Simulation summary

According to r²SCAN-L, ZrCoAl5 [P4/mmm] has a volume per atom of 16 Å³ per atom.

At the MACE-MPA-0 (machine-learned potential) level, wurtzite CdO [P63mc] (+1% uniaxial strain along [1-100]) shows a volume per atom of 17 Å³ per atom. Measurements on unstrained CdO (Fm-3m) find a volume of 12.94 Å³/atom (diffraction).